First-principles data

According to PBEsol, MnFeCo (P3m1) (+2.4% uniaxial strain along [11-20]) (remark: doubtful) has a net magnetic moment μ of 0.11 μB per atom.
According to rev-vdW-DF2, SnReS₄ (P3m1) has a net magnetic moment μ of 0.14 μB per atom.
According to PBE+U, Li₄Fe₃WO₈ (R-3m) has a net magnetic moment μ of 0.25 μB per atom.
At the PBEsol level, ErNbO₄ (erbium niobate) (I-4m2) (+1.5% biaxial strain in the (001) plane) shows a net magnetic moment μ of 0.50 μB per atom.
At the PBEsol level, cubic perovskite barium ruthenate (Pm-3m) (remark: doubtful) shows a net magnetic moment μ of 0.33 μB per atom. Experimentally, BaRuO3 (Pm-3m) has a saturation moment per atom of 0.16 μB (3C cubic perovskite).
According to r²SCAN, Ba₄WMn₃O₁₂ (Im-3m) has a net magnetic moment μ of 0.55 μB per atom.
According to PBEsol, MnFe₂PtCo₈ (Pmm2) has a net magnetic moment μ of 1.51 μB per atom.
At the r²SCAN level, NaMnO2 (P-1) (+0.5% uniaxial strain along [001]) shows a net magnetic moment μ of 0.00 μB per atom.
According to PBE, B2 PdMn (+1.5% biaxial strain in the (110) plane) has a net magnetic moment μ of 0.00 μB per atom.
At the PBEsol level, HfVGe₂ (R-3m) shows a net magnetic moment μ of 0.12 μB per atom.
According to PBE+U, Na₃VO₄ (sodium orthovanadate) (Pmn2₁) has a net magnetic moment μ of 0.00 μB per atom.
At the rSCAN level, YBaCuFeO₅ (P4mm) (+3% uniaxial strain along [001]) shows a net magnetic moment μ of 0.54 μB per atom.
According to LDA, Ni (nickel) (Fm-3m) has a net magnetic moment μ of 0.59 μB per atom. Experiment gives Ni (Fm-3m) a saturation moment per atom of 0.6 μB (bulk value).
At the PBE level, La3TiO6 (Pm) shows a net magnetic moment μ of 0.10 μB per atom.
According to PBE, AgCrHfS₄ (P2/m) has a net magnetic moment μ of 0.43 μB per atom.
According to PBEsol, Fe₃Al (triiron aluminide) (Pm-3m) (at 12 GPa) has a net magnetic moment μ of 1.66 μB per atom. In experiments on Fe3Al (Fm-3m) at ambient pressure, the saturation moment per atom is 1.3 μB.